crystal & symmetry & theory & mean atomic volume [Å^3/atom] & experiment \\
\hline
BiInTe$_{2}$ & R$\bar{3}$m, rhombohedral & HSE & 33.8 & - \\
KAuSe2 & P4/mbm & r²SCAN+rVV10 & 26.9 & volume 27.16 Å³/atom (diffraction) \\
Ni2PtB & Cmcm & r²SCAN & 10.4 & - \\
Ca$_{4}$GeN$_{4}$ & C2/c, monoclinic & r²SCAN & 15.5 & - \\